Calculated properties

## ordered SrS₀.₈Se₀.₂ (C2/m), (100) face, 6.1 Å film
DFT-HSE06 results
surface energy: 1.19 J/m²

## ordered In₀.₄Al₀.₆As₀.₈Sb₀.₂ (Imm2)
PET-OMat-S+D3(BJ) (machine-learned potential) results
transverse speed of sound in a polycrystal: 2.569 km/s
elastic Debye temperature: 287.1 K

## NbPSc (Pnma)
PET-OMat-S (machine-learned potential) results
remark: without LO-TO splitting
top optical phonon: 372 cm⁻¹

## delafossite ScCuO2 (R-3m)
B1WC results
calculated widest gap near the Fermi level: 3.549 eV
calculated gap between filled and empty levels: 3.549 eV
measured: optical gap = 3.88 eV (3-layer polytype, powder, UV-vis absorption spectra)

## Ir₃S₈ (R-3)
DFT-HSE06 results
density of states within about 0.4 eV of the Fermi level: 0.176 states/eV per atom

## CaO₅Ru₂S (Cm)
DFT-PBEsol results
density: 4.885 g/cm³
mean distance to the nearest neighbour: 2.012 Å
lattice constant a: 5.332 Å
lattice constant b: 9.236 Å
lattice constant c: 4.944 Å
β of the conventional cell: 98.44 °

## AuPt (R-3m)
DFT (LDA) results
density of states within about 0.4 eV of the Fermi level: 0.695 states/eV per atom

## Mg2Pt3Pd8 (P-1), neutral Pt-on-Pd antisite (next to 2 Mg, 8 Pd and 2 Pt), 26-atom cell
vdW-DF-cx results
density of states within about 0.4 eV of the Fermi level: 1.095 states/eV per atom

## Sr2Cu3NiAs4 (P-4m2), neutral Ni-on-Cu antisite (4-fold site), 30-atom cell
HSEsol results
density of states within about 0.4 eV of the Fermi level: 0.336 states/eV per atom

## AlBaF₆Li (P312), (11-20) face, 7.7 Å film
DFT-PBEsol results
electron affinity: 1.73 eV

## Ta2CrB2 (P4/mbm), Mn substituting for Cr, 1 in 6
DFT-PBEsol results
substitution energy: -0.02 eV

## Ca2Pt4AuSn3 (C222), Zn substituting for Sn (5-fold site), 1 in 9
DFT-r2SCAN results
density of states within about 0.4 eV of the Fermi level: 0.407 states/eV per atom